First-principles data

BaMg2Bi2 (space group P-3m1); LAK; calculated energy band gap: 0.59 eV
Y3BiO4Se2 (space group Amm2), +1% biaxial strain in the (010) plane; PBE0@PBE (remark: doubtful: the k-points may have missed a band edge, or a crossing of bands); calculated energy band gap: 3.28 eV
GaAlN2 (space group Pmn21); HSE03; calculated energy band gap: 3.59 eV
SnGe3 (space group R3m), biaxially strained by -1% in the (11-20) plane; DFT (LDA); calculated energy band gap: 0.00 eV
YRe2SiC (space group Cmcm), +1.5% strain applied along the [001] axis; revTPSS; calculated energy band gap: 0.00 eV
BN (space group P-6m2); rVV10; calculated energy band gap: 4.32 eV [experimental value: optical gap = 6.04 eV (deep-UV cryogenic micro-photoluminescence of the exciton)]
M'-YTaO4 (space group P2/c), started as P2/c; DFT-r2SCAN; calculated energy band gap: 4.50 eV [experimental value: optical gap = 5.1 eV (at an unstated temperature, from absorption and luminescence, on a powder)]
YGa3N4 (space group Pm), at the lattice parameters of InGa3N4; GW (G₀W₀@PBE); calculated energy band gap: 2.25 eV
YNi2Si2 (space group I4/mmm), +0.8% strain applied along the [100] axis; DFT-PBEsol; calculated energy band gap: 0.00 eV
cubic GaN; rev-vdW-DF2; calculated energy band gap: 1.64 eV [experimental value: band gap = 3.3 eV (zincblende, 0 K)]
NaNbO3 (space group Pna21), biaxially strained by +3% in the (001) plane; PBE0@PBE; calculated energy band gap: 5.16 eV [experimental value: unstrained NaNbO3 (Pbcm): band gap = 3.78 eV (295 K, spectroscopic ellipsometry)]
SnSeTe (space group P3m1); rVV10; calculated energy band gap: 0.00 eV